First-principles data

compound	symmetry	case	functional	remark	CBM depth below vacuum [eV]	experiment
alpha-gallium mononitride	-	(10-10) surface plane, 8.4 Å film	PBE+D3(BJ)	-	4.18	electron affinity = 4.06 eV ((10-10) face, scanning tunnelling spectroscopy in vacuum)
Bi1 I2 La1 O2	-	As substituting for Bi in a sheet, 1 in 4	TPSS	doubtful	4.17	-
Bi1 S3 Sb3 Te3	-	two-dimensional crystal	revPBE+D3(BJ)	doubtful	3.98	-
hexagonal germanium(IV) oxide	-	(0001) surface plane, 7.6 Å film	DFT-PBEsol	-	5.56	-
ilmenite-type potassium metaantimonate	-	(11-20) surface plane, 5.4 Å film	DFT-PBEsol	-	3.69	-
MgS (magnesium monosulfide)	-	thin film exposing the (001) face, about 10 Å thick	DFT-r2SCAN	-	2.27	-
4H-gallium monoselenide	-	two-dimensional crystal, 4 layers	DFT (LDA)	doubtful	4.53	GaSe (phase not stated): electron affinity = 3.35 eV
O1 P1 Y1 Zn1	R-3m	(11-20) surface plane, 7.7 Å film	DFT-PBEsol	-	2.83	-
ε-GaTe	P-6m2	sheet, 2 layers	PBEsol+D3	doubtful	3.81	-
CdI2-type platinic oxide	-	two-dimensional crystal, 1 layer	HSE06@PBE	-	4.83	-
α-stannous selenide	-	two-dimensional crystal, 3 layers	DFT (LDA)	-	3.86	SnSe (orthorhombic (GeS-type, Pnma)): electron affinity = 4.03 eV ((100) face, photoemission plus optical absorption)
S1 Se3 W2	Cm	two-dimensional crystal, 2 layers	HSE06@PBE	doubtful	3.35	-